DFT results

crystal, symmetry, system, observed, method, remark, highest phonon wavenumber at q = 0 (without LO–TO splitting) [cm^-1]
Mn3 O6 Te1, "R3, rhombohedral", -, -, MACE-MPA-0 (machine-learned potential), without LO-TO splitting, 620
As2 C1 Ca2 Sc2, "P-6m2, hexagonal", "uniaxial [0001] strain of +3.6%, laterally clamped", -, GGA-PBE, without LO-TO splitting, 355
SrZrPd4Al4, P4mm, -, -, MACE-MPA-0 (machine-learned potential), without LO-TO splitting, 361
ordered Hg0.25Zn0.75S, "Pm, monoclinic", "+3% biaxial strain parallel to (010), zero out-of-plane strain", -, PET-OMAD-S (machine-learned potential), without LO-TO splitting, 309
S, "P3121, trigonal", -, "S (orthorhombic S8, Fddd): highest zone-centre phonon 470 cm⁻¹ (powder, Raman)", rSCAN, without LO-TO splitting, 491
Ba1 Cd1 Si2, "Amm2, orthorhombic", -, -, SevenNet-0 (machine-learned potential), doubtful: it relaxed to a cell whose proportions differ from the given one's by over 8%; without LO-TO splitting, 329
K3 P1 S2 Se2, "Fmm2, orthorhombic", -, -, PET-OMAD-S (machine-learned potential), without LO-TO splitting, 534
Mo1 S1 Te1, -, "nanosheet, both in-plane lattice constants changed by +1%", -, Stillinger-Weber (force field), without LO-TO splitting, 483
Mn7FeNi8, Fmmm, -, -, GGA-PBE, without LO-TO splitting, 277
BP, -, sheet, -, PET-OMAD-S+D3(BJ) (machine-learned potential), without LO-TO splitting, 962
Hg1 Te1, "P3221, trigonal", -, "Hg1 Te1 (zinc blende, F-43m): highest zone-centre phonon 116 cm⁻¹ (film, 1.5 K, resonant Raman scattering)", r²SCAN, without LO-TO splitting, 176
ordered Sn0.375Si0.125Ge0.5, "P3m1, trigonal", -, -, r²SCAN, without LO-TO splitting, 369
Ag2 I3, "R-3c, rhombohedral", -, -, GGA-PBEsol, without LO-TO splitting, 126
Ge2 O6 Sn1, "C222, orthorhombic", -, -, rigid-ion Morse (force field), without LO-TO splitting, 1037
rock-salt LaSb, Fm-3m, -, -, vdW-DF2, without LO-TO splitting, 104
In1 Sb1, -, (001) plane strained biaxially by +1%, "unstrained In1 Sb1 (zincblende, F-43m): highest zone-centre phonon 179.6 cm⁻¹ (300 K, polarized micro-Raman)", GGA-PBE, without LO-TO splitting, 164